{"formula": "ordered In0.5Al0.5As0.5P0.5", "sg": "Pmm2, #25", "case": "-1% [100] uniaxial strain", "xc": "DFT (PBE)", "d_max from As to its first coordination shell [angstrom]": 2.629, "mean strain normal to the load axis [%]": 0.257}
{"formula": "ZrTaCu2 intermetallic", "sg": "P4mm, #99", "case": "pressurized to 6 GPa", "xc": "DFT (r2SCAN)", "N(E) within ~0.4 eV of E_F [states/eV per atom]": 0.800}
{"formula": "ordered Cd0.6Zn0.4S0.6Se0.4", "sg": "R3m, #160", "case": "-4.5% [1-100] uniaxial strain", "xc": "DFT (LDA)", "electron band mass [m0]": 0.10}
{"formula": "PHF2", "sg": "P212121, #19", "case": "-0.75% equibiaxial strain in (001)", "xc": "vdW-DF-cx", "cell volume per atom [Å³ per atom]": 11.7}
{"formula": "BaCoSnS4 (barium cobalt tin sulfide)", "sg": "I-4, #82", "xc": "DFT (PBE)", "largest local magnetic moment (spin contribution) [μ_B]": 2.232}
{"formula": "Ba2TiSnO6 (barium titanium tin oxide)", "sg": "Fm-3m, #225", "xc": "DFT (PBEsol)", "wavenumber of the lowest-lying optical phonon at the Brillouin zone centre (negative if imaginary) [cm-1]": 120.5, "average high-frequency dielectric constant": 5.313, "direction-averaged n(0)": 2.305, "double refraction (n_e − n_o)": 0.000}
{"formula": "alpha-Ti", "sg": "P63/mmc", "case": "+1.6% biaxial strain in the (0001) plane", "xc": "PET-MAD-S 1.6 (machine-learned potential)", "wavenumber of the lowest-lying optical phonon at the Brillouin zone centre (negative if imaginary) [cm-1]": 113.0}
{"formula": "ilmenite-type MnGeO3", "sg": "R-3", "case": "-1.2% uniaxial strain along [0001]", "xc": "DFT (r2SCAN)", "cell volume per atom [Å³ per atom]": 10.4, "expt.": "unstrained MnGeO3 (Pbca): volume 12.20 Å³/atom (diffraction)"}
{"formula": "SbB2As3", "sg": "P-6m2, #187", "xc": "PBE+D3(BJ)", "lattice parameter a [angstrom]": 3.442, "cell length c [angstrom]": 24.30, "ρ [g/cm³]": 4.904}
{"formula": "MoSSe", "sg": "P3m1, #156", "case": "biaxially strained by +3% in the (0001) plane, cell otherwise fixed", "xc": "PBE+D3(BJ)", "⟨d_NN⟩ [angstrom]": 2.476, "smallest first-neighbour distance of selenium [angstrom]": 2.533, "d_max from Se to its first coordination shell [angstrom]": 2.541}
{"formula": "ordered PbS0.5Se0.5", "sg": "R-3m, #166", "xc": "optB88-vdW", "enthalpy of formation [eV per atom]": -0.73}
{"formula": "CoNi3 intermetallic", "sg": "R-3m, #166", "case": "under uniaxial strain of -1.5% in the [0001] direction, other dimensions fixed", "xc": "DFT (LDA)", "net magnetic moment μ [μB per atom]": 0.83, "expt.": "unstrained CoNi3 (Fm-3m): saturation moment per atom 0.9 μB (extrapolated to 0 K and infinite field, magnetic induction)"}
{"formula": "AlV2O4", "sg": "Fd-3m", "case": "started as Imma", "xc": "MACE-MPA-0 (machine-learned potential)", "remark": "not the ground state", "cell volume per atom [Å³ per atom]": 10.7, "expt.": "volume 9.82 Å³/atom (diffraction)"}
{"formula": "As2Se3", "case": "sheet", "xc": "DFT (PBE)", "lattice parameter a [angstrom]": 3.775, "b-axis lattice constant [angstrom]": 9.707, "⟨d_NN⟩ [angstrom]": 2.520, "vertical distance between the top and bottom atoms [angstrom]": 5.784}
{"formula": "zinkosite (anhydrous zinc sulfate)", "xc": "DFT (PBEsol)", "remark": "doubtful: the cell may not be fully relaxed", "cell volume per atom [Å³ per atom]": 11.4, "expt.": "volume 11.48 Å³/atom (diffraction)"}
{"formula": "ScGa2AlO6", "sg": "R3", "xc": "DFT (PBEsol)", "cell volume per atom [Å³ per atom]": 9.9}